Computed values

| Crystal | Symmetry | System | experiment | Method | Remark | Result |
|---|---|---|---|---|---|---|
| orthorhombic NiPdGe₂ | Pmn2₁ | - | - | DFT (PBEsol) | - | enthalpy of formation -0.40 eV per atom |
| (100) tetragonal GeSiO₄ surface | P-42₁m | 4.3 Å slab | - | HSE06@PBE | - | electron affinity χ 5.12 eV |
| Zr2As3P | Pm | neutral P vacancy (7-fold site), 24-atom cell, from the pure elements | - | DFT (PBEsol) | doubtful: it includes the strain energy of another functional's geometry | energy of formation 2.85 eV |
| (100) orthorhombic RbKS₃ surface | Cmc2₁ | 14.7 Å slab | - | DFT (PBEsol) | - | electron affinity χ 3.30 eV |
| trigonal platinum ditelluride (PtTe₂) | P-3m1 | (11-20)-oriented surface, 8.1 Å slab | PtTe2 (1T, P-3m1): work function 4.65 eV (single crystal, (001) face, ultraviolet photoelectron spectroscopy) | DFT-LDA | - | work function Φ 5.06 eV |
| (100) orthorhombic GaB₂N₃ surface | Imm2 | 4.1 Å slab | - | rSCAN | - | VBM depth below vacuum 5.89 eV |
| (0001) ilmenite-type zinc metatitanate surface | - | 13.8 Å slab | - | MACE-MPA-0 (machine-learned potential) | - | surface energy σ 0.64 J/m^2 |
| Pd4S | P-421c | (100) surface, 5.1 Å film | - | r2SCAN meta-GGA | - | density of electronic states g(E) within roughly 0.2 eV on either side of the Fermi level 1.007 states/eV per atom |
| (001) theta-aluminum oxide surface | - | 16.5 Å slab | Al2O3 (phase not stated): mean surface energy 0.905 J/m² (polycrystal) | MACE-MPA-0+D3(BJ) (machine-learned potential) | - | surface energy σ 1.75 J/m^2 |
| 6R-calcium disilicide | R-3m | - | - | DFT-LDA | - | density of electronic states g(E) within roughly 0.4 eV on either side of the Fermi level 0.199 states/eV per atom |
| trigonal In₂Ga₂SSe₃ | P3m1 | As at the S position (As_S), substituted fraction x = 1/4 | - | PET-OMat-S+D3(BJ) (machine-learned potential) | - | energy of substitution 1.22 eV |
| In3AlO6 | Cm | - | - | DFT (PBE) | doubtful: it includes the strain energy of another functional's geometry | enthalpy of formation -1.73 eV per atom |
| TaWCN | Pmm2 | - | - | DFT (PBEsol) | - | density of electronic states g(E) within roughly 0.4 eV on either side of the Fermi level 0.119 states/eV per atom; G_VRH 271.9 GPa; VRH-averaged elastic modulus E 660.1 GPa; polycrystalline Poisson's ratio ν (Hill average) 0.214 |
| (11-20) rhombohedral Hg₂STe surface | R3m | 8.8 Å slab | - | r2SCAN+D4 | - | theoretical lowest direct bandgap 0.993 eV |
| (001) monoclinic Fe₄Co surface | C2/c | 8.8 Å slab | - | r2SCAN meta-GGA | doubtful | density of electronic states g(E) within roughly 0.2 eV on either side of the Fermi level 1.697 states/eV per atom |
| zinc oxide (ZnO) | - | (10-10)-oriented surface, 8.4 Å slab | electron affinity 4.6 eV (single crystal, (10-10) face, sputtered and annealed, extrapolated to time zero after annealing, ARUPS) | DFT (PBEsol) | - | electron affinity χ 4.82 eV |